First-principles data

According to PW91, Mo2SiGe3 (space group #6) (at 10 GPa) has an atomic volume of 15.0 Å3/atom. According to AM05, rock-salt NaBr (space group #225) (-1.2% biaxial strain in the (001) plane) has an atomic volume of 26.5 Å3/atom. Experimentally, unstrained NaBr (Fm-3m) has a volume of 26.64 Å³/atom (diffraction). According to PBE+U, Ag2Mn2TeO6 (space group C2/m) has an atomic volume of 15.5 Å3/atom. According to PBE+D3, InAl2Sb3 (space group #156) (+0.5% uniaxial strain along [0001]) has an atomic volume of 31.9 Å3/atom. At the optB88-vdW level, TiO2(B) (space group #12) (-1.2% biaxial strain in the (010) plane) shows an atomic volume of 11.9 Å3/atom. In experiments on unstrained TiO2 (P42/mnm), the volume is 10.40 Å³/atom (diffraction). According to SevenNet-l3i5 (machine-learned potential), TaWAl10 (space group #149) (-2.4% uniaxial strain along [11-20]) has an atomic volume of 15.6 Å3/atom. At the DFT (PBEsol) level, HgZnSe2 (space group #166) shows an atomic volume of 20.5 Å3/atom. According to DFT (PBE), CrSi2-type HfSn2 (+2.4% biaxial strain in the (0001) plane) has an atomic volume of 23.6 Å3/atom. According to AM05, Au (space group Fm-3m) has an atomic volume of 16.9 Å3/atom. In the lab, it shows a volume of 16.96 Å³/atom (diffraction). According to MACE-MPA-0 (machine-learned potential), Ni3Sb2PBr (space group #5) (+1.5% uniaxial strain along [100]) has an atomic volume of 18.8 Å3/atom. At the PET-MAD-S 1.6 (machine-learned potential) level, Al5P3As2 (space group #160) (+3% biaxial strain in the (0001) plane) shows an atomic volume of 22.5 Å3/atom. According to DFT (PBEsol), SnGeO4 (space group #14) (+0.8% biaxial strain in the (001) plane) has an atomic volume of 10.0 Å3/atom.